Q: What does HSE06 give for Ta5Mo3(010) surface (#12) (8.0 Å film)?
A: The computed band gap is 0.00 eV.

Q: What does HISS give for ScPdP(10-10) surface (#189) (17.0 Å film)?
A: The density of states within about 0.2 eV of the Fermi level is 0.239 states/eV per atom.

Q: What does HSE06 give for MgPd5Zn2(100) surface (#139) (6.1 Å film)?
A: The work function is 4.60 eV.

In experiments on PtTe2 (P-3m1), the formation enthalpy is -81 kJ/mol (powder, 298.15 K, calorimetry).
Task: estimate the SG4 result for PtTe2 (#186) (remark: doubtful: it includes the strain energy of another functional's geometry).
Answer: energy of formation -0.38 eV per atom

Task: estimate the r2SCAN result for the In_Bi⁰ defect in In2SbBi (#122) (32-atom cell).
Answer: computed gap between filled and empty levels 0.000 eV

Task: estimate the MACE-MPA-0 (machine-learned potential) result for the V_Mg⁰ defect (site 2 of 2) in Mg2RhBiO6 (#146) (40-atom cell, from the pure elements).
Answer: defect formation energy 5.90 eV

Task: estimate the optB88-vdW result for a neutral Pt interstitial in Sc6PtBi2 (P31m) (27-atom cell).
Answer: density of states within about 0.4 eV of the Fermi level 1.016 states/eV per atom

Task: estimate the PET-OMat-S (machine-learned potential) result for Ag2ZnIn (#139) (remark: without LO-TO splitting).
Answer: top optical phonon 136 cm⁻¹

Task: estimate the r2SCAN result for Ti4Mn2Rh4Au2Al3Ga (#42).
Answer: computed band gap 0.00 eV

Q: What does r2SCAN give for the V_O⁰ defect (site 3 of 5) in Lu2Si2O7 (#11) (44-atom cell, from the pure elements)?
A: The defect formation energy is 5.92 eV.

Task: estimate the r²SCAN+D3(BJ) result for the As_Se defect (site 3 of 4) in Hf3TiSe4Te4 (#156) (1 in 12).
Answer: lattice constant a 3.795 Å, lattice constant c 25.90 Å, mean distance from the doped site to its 3 nearest neighbours 2.596 Å and change in volume per atom -0.453 %

Task: estimate the r2SCAN result for Br substituting for Te in Zr2BTe (P63/mmc) (25% Br).
Answer: lattice constant a 3.640 Å, lattice constant c 13.37 Å, mean distance from the doped site to its 6 nearest neighbours 2.986 Å and change in volume per atom -1.234 %

Task: estimate the r²SCAN+SOC result for MgLa2Pt3Zn4 (#115).
Answer: density of states within about 0.4 eV of the Fermi level 0.495 states/eV per atom

Q: What does r2SCAN give for MgS(10-10) surface (#186) (6.9 Å film)?
A: The surface energy is 0.71 J/m².

Q: What does r²SCAN+D3(BJ)-ATM give for the (110) surface of Sn2OFBr (Cmme) (7.7 Å film)?
A: The surface energy is 0.30 J/m².

Q: What does PET-MAD-S 1.6 (machine-learned potential) give for Sn4Hg2Se2STe3 (Pm)?
A: The transverse speed of sound in a polycrystal is 1.420 km/s and the elastic Debye temperature is 151.3 K.